Simulation summary

[MS1] Ti2Ni in Fd-3m, Sn substituting for Ni, 1 in 8 (remark: doubtful: it includes the strain energy of another functional's geometry): substitution energy = 0.33 eV
[HSE12] roterbärite (BiPdCuSe₃), (0 0 1)-oriented surface, 13.3 Å film: ionization energy = 5.81 eV
[r2SCAN meta-GGA] Ga₃ZnPd₂Ir₄Fe₂Ti₄ in Fmm2: volume = 13.9 Å³/atom
[r2SCAN meta-GGA] Ag₃Cu₂Sc in Imm2 (remark: doubtful: the cell and its end members may not have kept one structure): energy of mixing from ScCu5 and ScAg5 in the F-43m structure = 5.211 meV/atom
[optB86b-vdW] HfVCo4 in F-43m, neutral Hf vacancy, 24-atom cell: density of states within about 0.4 eV of the Fermi level = 1.519 states/eV per atom, largest spin moment on one atom = 0.018 μB
[TASK] gallium dibromide, (001)-oriented film, about 10 Å thick: ionization energy = 7.11 eV
[HSE12] RhPt3In in Cmcm, (001) surface, 3.9 Å film (remark: doubtful: it includes the strain energy of another functional's geometry): surface energy = 1.93 J/m2
[BEEF-vdW] Mg2Ir3Sb, (10-10) film, about 8 Å thick (on the ordered crystal's own axes), with Cd for the outermost Mg: density of states within about 0.2 eV of the Fermi level = 0.640 states/eV per atom
[r2SCAN meta-GGA] Sc2Pt2Ga3Al in Cm: shortest distance between two atoms = 2.506 Å
[r2SCAN meta-GGA] Sc3RhGa3Si2 in P31m, La substituting for Sc, 1 in 9: lattice constant a = 6.636 Å, lattice constant c = 4.083 Å, mean distance from the doped site to its 15 nearest neighbours = 3.175 Å, change in volume per atom = 3.550 %
[DFT (PBEsol)] ordered CdS₀.₂₅Se₀.₇₅ in P3m1, substitutional Hg on the Cd site (Hg_Cd) (site 3 of 8), 1 in 24: substitution energy = 0.77 eV
[r2SCAN+rVV10] SnGeS₃ in P2₁/c, two-dimensional crystal, 2 layers: cleavage energy = 0.34 J/m2
[DFT (PBEsol)] Pd12AgSn3 in P4/mmm, neutral Ag-on-Sn antisite (site 1 of 2), 32-atom cell, from the pure elements: formation energy = 2.14 eV
[r2SCAN+D4+SOC] ThBrCl in P2₁/m, substitutional I on the Br site (I_Br), 1 in 8: substitution energy = 0.67 eV
[r2SCAN+D3(BJ)] gallium selenide in C2/m: mean spacing of the layers = 7.073 Å
[vdW-DF-cx] IrPt2S6 in C2/m, neutral S vacancy (next to 3 Pt), 27-atom cell: density of states within about 0.4 eV of the Fermi level = 0.412 states/eV per atom
[PBEsol+D3(BJ)] AuK₂Br₄ in P4/mmm, neutral Au vacancy (V_Au), 28-atom cell: density of states within about 0.4 eV of the Fermi level = 0.241 states/eV per atom
[r2SCAN meta-GGA] Al₂AgLiSe₄ in I4̄: calculated widest gap near the Fermi level = 2.611 eV, calculated gap between filled and empty levels = 2.611 eV
[HSE06 hybrid DFT] IrBa₂O₃ in Immm, (1 0 0)-oriented surface, 7.7 Å film (remark: doubtful: it includes the strain energy of another functional's geometry): surface energy = 1.07 J/m2
[SevenNet-0 (machine-learned potential)] MgIn5O8 in F-43m: volume = 14.1 Å³/atom
[DFT (PBEsol)] BiIn₂Ti₅ in I4/mmm, (1 0 0)-oriented surface, 4.2 Å film: work function = 4.07 eV
[r2SCAN meta-GGA] RuPt2Ni2Al5 in P4mm: density of states within about 0.2 eV of the Fermi level = 0.357 states/eV per atom
[HSE06 hybrid DFT] Ca2Nb2O7 in C2/m: volume = 16.0 Å³/atom; vs experiment: Ca2Nb2O7 (Pna21): volume 12.72 Å³/atom (diffraction)
[DFT (PBEsol)] Mg5Zn4Al4 in I4/m, (101) surface, 11.3 Å film: surface energy = 0.94 J/m2
[HSE06 hybrid DFT] YbNi2Ge2 in I4/mmm, (100) surface, 8.0 Å film (remark: doubtful: it includes the strain energy of another functional's geometry): surface energy = 1.23 J/m2
[r2SCAN+rVV10] Fe₂NbBa₃O₉ in P3̄m1, neutral Fe vacancy (V_Fe), 30-atom cell, from the pure elements: formation energy = 5.35 eV
[r2SCAN meta-GGA] ordered Mg₀.₅Hg₀.₂₅Zn₀.₂₅Te in P3m1: lattice constant a = 4.523 Å, lattice constant c = 14.86 Å, density = 5.203 g/cm³, mean distance to the nearest neighbour = 2.751 Å, shortest distance between two atoms = 2.664 Å
[revTPSS] pyrite-type magnesium ditelluride, (1 1 0)-oriented surface, 9.9 Å film: electron affinity = 3.82 eV
[HISS] In₂AgSbTe₂ in Cmc2₁, (1 0 0)-oriented surface, 13.7 Å film: calculated band gap = 1.07 eV
[HSE06 hybrid DFT] Ge₂O₃, neutral Ge vacancy (V_Ge) (3-fold site) in a sheet, 30-atom cell: height between the outermost atoms = 4.239 Å, mean outward shift of the defect site's first shell of neighbours = 0.151 Å, largest shift of a host atom = 1.294 Å
[PET-OMAD-S (machine-learned potential)] HfTeSe₄, substitutional Br on the Se site (Br_Se) (next to 2 Hf and 1 Te) in a sheet, 1 in 24: substitution energy = -0.60 eV
[r2SCAN meta-GGA] La₂SbTe₃ in P4/nmm, substitutional P on the Te site (P_Te) (site 1 of 3), 4.17% P: density of states within about 0.4 eV of the Fermi level = 0.187 states/eV per atom